Computed values

When a (110)-oriented tetragonal MgSnN2 surface [I-42d] (8.5-Å-thick slab) is calculated with MS1, the calculated E_gap is 1.06 eV. Measurements on bulk MgSnN2 (alloy, Fm-3m) find a band gap of 2.3 eV.
When a (110)-oriented monoclinic Ca2Ti2SnO8 surface [C2/m] (10.5-Å-thick slab) is calculated with vdW-DF2, the IP is 6.54 eV.
When Pb substituting for Mg (site 2 of 3) in SrMg9Y2 [C2/m] (1 in 27) is calculated with HSE06, the DOS within ~0.4 eV of EF is 0.609 states/eV per atom.
When Ag substituting for Ni (site 1 of 5) in Pt2PdNi5 [R3m] (20% Ag) is calculated with r2SCAN, the DOS within ~0.4 eV of EF is 0.811 states/eV per atom, the spin polarisation in the vicinity of the Fermi level is -58.12 %, the total spin magnetic moment of the cell is 3.693 μB and the largest on-site spin moment is 0.939 μB.